Simulation summary

r2SCAN meta-GGA predicts that Zr2Fe3Si4 (space group Cmce) has a volume of 13.8 Å³ per atom. GGA-PBE predicts that rhombohedral AgLaO2 (space group R-3m, rhombohedral) has a calculated band gap of 2.90 eV. an independent-particle absorption spectrum (r²SCAN+rVV10, shifted to HSE06's gap) predicts that PtSnI6 (space group R3) (gap: HSE06, wavelength: 589, thickness: 500) has a calculated height of the onset of absorption above the band gap of 0.27 eV, a spread of the onset of absorption between polarisations of 0.06 eV, an absorption coefficient at 589 nm of 22.07 per μm, a limiting solar efficiency of a film 500 nm thick of 24.0 %, a refractive index at 589 nm of 3.66 and a birefringence at 589 nm of 0.605. r2SCAN meta-GGA predicts that tetragonal CaLa3Ni4O12 (space group P-42m, tetragonal) has a formation energy of -2.33 eV per atom. As measured, HBO2 (I, cubic, P-43n) has a density of 2.486 g/cm³. r²SCAN+rVV10 gives orthorhombic HBO2 (space group Pna21, orthorhombic) a density of 2.70 g/cm³, an energy above competing phases of 22 meV/atom and a cohesive energy of 5.60 eV/atom. r2SCAN meta-GGA predicts that orthorhombic BaCo2F6 (space group Pmmn, orthorhombic) has a largest atomic moment of 2.57 μB and a magnetisation of 0.00 T. r2SCAN meta-GGA predicts that LaLuS3 (space group Cmcm) has a density of 5.76 g/cm³, an energy above competing phases of -10 meV/atom and a cohesive energy of 5.87 eV/atom. Experimentally, VO2 (P21/c) has an electronic permittivity of 12 (295 K, infrared micro-transmission). r²SCAN+U with independent particles and HSE06's gap predicts that hexagonal VO2 (space group P-62c, hexagonal) (gap: HSE06, wavelength: 589, thickness: 500) has an electronic permittivity by independent particles of 3.73. r2SCAN meta-GGA gives orthorhombic LaHfCo6B4 (space group Pmmm, orthorhombic) (remark: the magnetic order is undecided) a largest atomic moment of 0.64 μB, a magnetisation of 0.01 T and a size of the spin polarisation at Fermi level of 22 %. In experiments on NiPdF6 (phase not stated), the saturation moment per atom is 0.177 μB (4.2 K). r²SCAN+U gives cubic NiPdF6 (space group Fm-3m, cubic) a largest atomic moment of 1.69 μB, a magnetisation of 0.00 T and a lead of parallel spins over the best other order of -28 meV per magnetic atom. Experiment gives SiF4 (I-43m) a volume of 15.83 Å³/atom (diffraction). r²SCAN+rVV10 predicts that SiF4 (space group P42/nmc) has a volume of 13.1 Å³ per atom. r2SCAN meta-GGA predicts that beta-Cu2P2O7 (space group C2/m) has a calculated band gap of 1.58 eV. r²SCAN+rVV10 predicts that vacancy-ordered double perovskite K2PtI6 (space group Fm-3m, cubic) has a shear modulus of 7.2 GPa and a Young's modulus of 19 GPa. PBEsol+DMFT at 600 K, paramagnetic predicts that rhombohedral CaNiCo3O8 (space group R-3m, rhombohedral) (double counting: following, kelvin: 600) has a gap of the paramagnet by DMFT of 0.0 eV, a paramagnet's largest lasting local moment along one axis by DMFT of 1.7 μB and a largest instantaneous local moment along one axis by DMFT of 1.79 μB. r²SCAN+U predicts that orthorhombic CoFe3Sc2O8 (space group Imm2, orthorhombic) has a volume of 11.4 Å³ per atom. r2SCAN meta-GGA gives tetragonal ordered Mg0.25Zn0.75Te (space group P-4m2, tetragonal) a volume of 29.8 Å³ per atom. r²SCAN+U predicts that rhombohedral Al3Cr2V3O12 (space group R3, rhombohedral) has a shear modulus of 106.2 GPa and a Young's modulus of 277 GPa. r²SCAN+rVV10 gives trigonal K4NiPdC4 (space group P-3m1, trigonal) a volume of 22.6 Å³ per atom. r2SCAN meta-GGA gives CeCo2Ni2Si (space group Amm2) a magnetic moment of 0.35 μB per atom. HSE06 hybrid DFT predicts that Sb2O2S (space group Pmmn) has a calculated band gap of 3.20 eV. In the lab, Mg2SiO4 (forsterite, Pnma) shows a band gap of 8.8 eV (298 K, approximate value). DD-r²SCANH predicts that orthorhombic Mg2SiO4 (space group Fddd, orthorhombic) has a calculated band gap of 8.15 eV. GGA-PBE gives rhombohedral RbMnBr2Cl2 (space group R-3, rhombohedral) a density of 3.01 g/cm³, an energy above competing phases of 27 meV/atom and a cohesive energy of 2.92 eV/atom. r²SCAN+U gives monoclinic CoVO(PO4) (space group C2/c, monoclinic) a calculated band gap of 1.07 eV. HSE06 with spin-orbit coupling gives rhombohedral ZnAlSbTe (space group R3m, rhombohedral) an excess of the least direct gap over the band gap by HSE06 with spin-orbit coupling of 0.00 eV and a narrowing of HSE06's band gap by spin-orbit coupling of 0.24 eV. r2SCAN meta-GGA predicts that tetragonal AgMn2FeSe4 (space group P-42m, tetragonal) has a density of 4.95 g/cm³ and a cohesive energy of 3.63 eV/atom. r2SCAN meta-GGA gives tetragonal Cs2Ag2F9 (space group I4/m, tetragonal) a volume of 21.6 Å³ per atom. r²SCAN+rVV10 predicts that monoclinic In2Th3I12Cl2 (space group C2, monoclinic) (ISPIN = 1) has a formation energy of -1.28 eV per atom. r2SCAN meta-GGA predicts that rhombohedral ordered Sr3W0.5Mo0.5O6 (space group R-3, rhombohedral) has a volume of 16.0 Å³ per atom. As measured, AgYTe2 (P3m1) has a density of 6.6 g/cm³ (trigonal, CuScS2 type, X-ray). r2SCAN meta-GGA gives trigonal AgYTe2 (space group P3m1, trigonal) a density of 5.88 g/cm³, an energy above competing phases of 18 meV/atom and a cohesive energy of 3.96 eV/atom. r²SCAN+D4 gives orthorhombic Sb2OS2 (space group Pmmn, orthorhombic) a calculated band gap of 0.82 eV. r2SCAN meta-GGA gives tetragonal BaSrSnO4 (space group I4mm, tetragonal) a magnetic moment of 0.00 μB per atom. r2SCAN meta-GGA predicts that Rb3AuBr2 (space group I4/mmm) has a magnetic moment of 0.00 μB per atom.